Fe₂AsBr in P6̄m2, spin polarisation off by PBEsol => electronic density of states near the Fermi level (within about 0.4 eV) 1.545 states/eV per atom, E − EFM (reference started ferromagnetic) 259.8 meV per Fe atom
SrCaSn2O6 in Pmma, Pmma order with 67% unlike pairs by r2SCAN => average volume per atom 13.0 Å³ per atom
ScAlO₃ in R3, ordered, space group R3, 62% unlike pairs by PBE => electron band mass 3.44 mₑ
Ba₂TiSnO₆ in P4/mmm by LDA => average volume per atom 13.1 Å³ per atom
wurtzite AlP by PBE0@PBE => theoretical energy gap 3.34 eV; vs measured: AlP (F-43m): band gap = 2.5 eV (4 K, excitonic edge of the indirect gap)
ordered Sc₀.₅Ga₀.₅N in P3m1 by vdW-DF2 => theoretical minimum vertical band gap 1.779 eV
Ba3ZrNb2O9 in P4/mmm by PBEsol => E_form -3.10 eV/atom
Sn₂NF₄Br in Pmmm by PET-MAD-S 1.6 (machine-learned potential) => E_form -1.23 eV/atom
Mg₂Ag₃In₃ in P6̄m2 by PET-OMat-S (machine-learned potential) => single-crystal elastic constant C44 20.29 GPa
BaCaTi2O6 in I-42m by r2SCAN => average volume per atom 12.0 Å³ per atom
LiInCo₄Se₈ in F4̄3m by r2SCAN => mh* (harmonic average over directions) 0.565 mₑ, G_Hill 36.79 GPa, VRH Young's modulus 95.39 GPa, single-crystal elastic constant C11 110.9 GPa, single-crystal elastic constant C12 61.77 GPa
ordered In₀.₅Ga₀.₅Te in R3m by PBE+D3(BJ) => average volume per atom 32.5 Å³ per atom
ordered Hf₀.₅Ti₀.₅IrSi₂ in Pm, -3% uniaxial deformation along [010] by rVV10 => average volume per atom 15.0 Å³ per atom
Cu2HgSnSe4 in I-4 by r2SCAN (remark: doubtful: it includes the strain energy of another functional's geometry) => E_form -0.33 eV/atom
Mo₂RhPt in Pmm2, +0.8% biaxial strain parallel to (100) by MACE-MPA-0 (machine-learned potential) => average volume per atom 15.1 Å³ per atom
Bi4Te3Se3, sheet, +1.5% biaxial strain in its plane by HSE06@PBE => IP 6.00 eV